Computed values

With r2SCAN+rVV10, we obtain for fcc Al(110) deposited on tetragonal ZnCN₂(110) a minimum atom–atom distance between film and substrate of 1.96 Å and a dipole-induced potential shift at the interface of -0.761 eV. With r2SCAN+rVV10, we obtain for tetragonal BaO₂(001) deposited on kesterite Cu₂ZnSnS₄(001), coincidence cell 2 a work of separation (WoS) of 0.652 J m-2, a minimum atom–atom distance between film and substrate of 2.00 Å and a dipole-induced potential shift at the interface of -1.43 eV. With r2SCAN+rVV10 with HSE06 band edges, we obtain for cubic GaSb(110) on a cubic PbS(110) substrate, coincidence cell 3 a valence band step from PbS to GaSb of 0.726 eV and a conduction band step from PbS to GaSb of 0.897 eV. With r2SCAN+rVV10, we obtain for cubic Rb₂TeCl₆(110) deposited on monoclinic ZnWO₄(110) a work of separation (WoS) of 0.492 J m-2, a minimum atom–atom distance between film and substrate of 2.35 Å and a dipole-induced potential shift at the interface of -1.35 eV. Calculations on monoclinic Sc₂O₃ with r²SCAN yield a density of 4.14 g/cc, an energy above the lowest-energy combination of other phases of 66 meV/atom and an atomization energy per atom of 7.11 eV atom⁻¹. As measured, it has a density of 4.163 g/cm³ (monoclinic). As measured, Sc2O3 (Ia-3) has a cohesive energy of 7.03 eV per atom (with the zero-point motion left in, extrapolated to 0 K, from enthalpies of formation and atomisation). Calculations on pyrite-type CuS₂(110) deposited on half-Heusler NdPdBi(110) with r2SCAN+rVV10 yield a minimum atom–atom distance between film and substrate of 2.40 Å and a dipole-induced potential shift at the interface of 1.72 eV. Calculations on cubic SrTl(111) on a trigonal Ge₂As₂Te₅(0001) substrate with r2SCAN+rVV10 with HSE06 band edges (remark: this method failed a lab check: a barrier's change between two metals on one substrate) yield an electron injection barrier of 0.0882 eV and a hole injection barrier of 0.363 eV. With r2SCAN+rVV10 with HSE06 band edges, we obtain for Pa-3 MgTe2(100) on P3121 Se(10-10) a valence band step from Se to MgTe₂ of -0.0931 eV and a conduction band step from Se to MgTe₂ of 0.0743 eV. With r2SCAN+rVV10 with HSE06 band edges, we obtain for monoclinic Ba₃P₁₄(10-1) on a tetragonal Ga₂AsP(112) [zincblende (110)] substrate, coincidence cell 3 a valence band step from Ga₂AsP to Ba₃P₁₄ of -0.371 eV and a conduction band step from Ga₂AsP to Ba₃P₁₄ of 0.304 eV. Calculations on P63/mmc Cr2AlC(0001) on R-3c InF3(0001) with r2SCAN+rVV10 yield a minimum atom–atom distance between film and substrate of 1.69 Å and a dipole-induced potential shift at the interface of -0.749 eV. With r2SCAN+rVV10, we obtain for Pnma MgB4(101) on F-43m InP(110), fit 3 a work of separation (WoS) of 1.57 J m-2, a minimum atom–atom distance between film and substrate of 1.95 Å and a dipole-induced potential shift at the interface of -1.46 eV. Calculations on rock-salt NdN(100) deposited on cubic KCl(100) with r2SCAN+rVV10 yield a work of separation (WoS) of 0.311 J m-2, a minimum atom–atom distance between film and substrate of 3.07 Å and a dipole-induced potential shift at the interface of 0.625 eV. Calculations on Im-3m Ta(111) on R-3m BaNiF6(11-20) with r2SCAN+rVV10 with HSE06 band edges (remark: this method failed a lab check: a barrier's change between two metals on one substrate) yield an electron injection barrier of 0.490 eV and a hole injection barrier of 3.49 eV. Calculations on WMo3Se8 [P-6m2] with r2SCAN+D4 yield a misfit strain for the best simple symmetry-preserving match to MoS₂(0001) of 4.76 %. Calculations on rhombohedral NiS(11-20) deposited on Td-TaIrTe₄(001) with r2SCAN+rVV10 yield a work of separation (WoS) of 0.369 J m-2, a minimum atom–atom distance between film and substrate of 3.18 Å and an interfacial contact potential of 1.09 eV. With r2SCAN+rVV10, we obtain for Cmc21 MoP2(010) on Pm-3m Cu3Au(100) a work of separation (WoS) of 2.52 J m-2, a minimum atom–atom distance between film and substrate of 2.19 Å and an interfacial contact potential of 0.354 eV. With r2SCAN+rVV10, we obtain for orthorhombic FeSe₂(001) deposited on palmierite-type Sr₃V₂O₈(01-12), coincidence cell 2 a work of separation (WoS) of 0.953 J m-2, a minimum atom–atom distance between film and substrate of 1.95 Å and a dipole-induced potential shift at the interface of 1.62 eV. Calculations on orthorhombic ScAlN₂(010) [wurtzite (10-10)] on a monoclinic HfZrO₄(001) [ferroelectric hafnia (100)] substrate with r2SCAN+rVV10 with HSE06 band edges yield a valence band step from HfZrO₄ to ScAlN₂ of 2.00 eV and a conduction band step from HfZrO₄ to ScAlN₂ of 0.491 eV. Calculations on Pnma Sb2S3(100) on R-3c LaAlO3(10-14) with r2SCAN+rVV10 yield a work of separation (WoS) of 0.667 J m-2, a minimum atom–atom distance between film and substrate of 2.29 Å and a dipole-induced potential shift at the interface of 0.155 eV. Calculations on RbOCN [#46] with r²SCAN yield a density of 2.91 g/cc, an energy above the lowest-energy combination of other phases of 29 meV/atom and an atomization energy per atom of 5.08 eV atom⁻¹. With r2SCAN+rVV10, we obtain for trigonal InSiTe₃(0001) deposited on scheelite-type ZrGeO₄(112) a work of separation (WoS) of 0.307 J m-2, a minimum atom–atom distance between film and substrate of 3.26 Å and a dipole-induced potential shift at the interface of -0.290 eV. With HSE06+SOC, we obtain for the junction between Al₀.₂₅Ga₀.₇₅Sb and GaAs₀.₁₂₅Sb₀.₈₇₅ grown on InAs(001) a conduction band step from Al₀.₂₅Ga₀.₇₅Sb to GaAs₀.₁₂₅Sb₀.₈₇₅ of -0.341 eV, a valence band step from GaAs₀.₁₂₅Sb₀.₈₇₅ to Al₀.₂₅Ga₀.₇₅Sb of -0.0704 eV, a computed energy gap of Al₀.₂₅Ga₀.₇₅Sb of 0.898 eV and a computed energy gap of GaAs₀.₁₂₅Sb₀.₈₇₅ of 0.487 eV. Calculations on Imma Zn2SnO4(010) [spinel (110)] on Fm-3m MgO(100) with r2SCAN+rVV10 yield a work of separation (WoS) of 1.37 J m-2, a minimum atom–atom distance between film and substrate of 2.03 Å and a dipole-induced potential shift at the interface of 1.43 eV. Calculations on bcc Na(110) deposited on tetragonal Mn₂Au(001), coincidence cell 4 with r2SCAN+rVV10 yield a work of separation (WoS) of 1.64 J m-2, a minimum atom–atom distance between film and substrate of 2.96 Å and an interfacial contact potential of -1.72 eV. With r2SCAN+rVV10 with HSE06 band edges, we obtain for AlB2-type YSi₂(10-10) on a tetragonal AlGaAs₂(112) [zincblende (110)] substrate, coincidence cell 4 (remark: this method failed a lab check: a barrier's change between two metals on one substrate) an electron injection barrier of 1.12 eV and a hole injection barrier of 0.627 eV. Calculations on Au/CdTe(110) with r²SCAN yield an interface energy E_int of 0.656 J m-2. Calculations on C2/m MnPS3(001) on Fm-3m KCl(100) with r2SCAN+rVV10 with HSE06 band edges yield a valence band step from KCl to MnPS₃ of 0.431 eV and a conduction band step from KCl to MnPS₃ of -3.18 eV. Calculations on P63/mmc Mg(0001) on P63/mmc WB2(0001) with r2SCAN+rVV10 yield a work of separation (WoS) of 2.76 J m-2, a minimum atom–atom distance between film and substrate of 2.76 Å and an interfacial contact potential of -1.04 eV. Calculations on fcc Pt(100) deposited on tetragonal PrSF(001) with r2SCAN+rVV10 yield a minimum atom–atom distance between film and substrate of 2.39 Å and a dipole-induced potential shift at the interface of 0.967 eV. Calculations on P21/c ZnAs2(100) on I-42d MgGeP2(100) with r2SCAN+rVV10 yield a work of separation (WoS) of 0.781 J m-2, a minimum atom–atom distance between film and substrate of 2.29 Å and a dipole-induced potential shift at the interface of -0.597 eV. Calculations on δ-Ni₂Si(001) deposited on monoclinic CuAl(11-2) with r2SCAN+rVV10 yield a work of separation (WoS) of 3.71 J m-2, a minimum atom–atom distance between film and substrate of 2.31 Å and an interfacial contact potential of 0.451 eV. With r2SCAN+rVV10, we obtain for rhombohedral CaCN₂(01-12) deposited on brownmillerite-type Ca₂Al₂O₅(010) a work of separation (WoS) of 1.40 J m-2, a minimum atom–atom distance between film and substrate of 1.92 Å and a dipole-induced potential shift at the interface of -0.829 eV.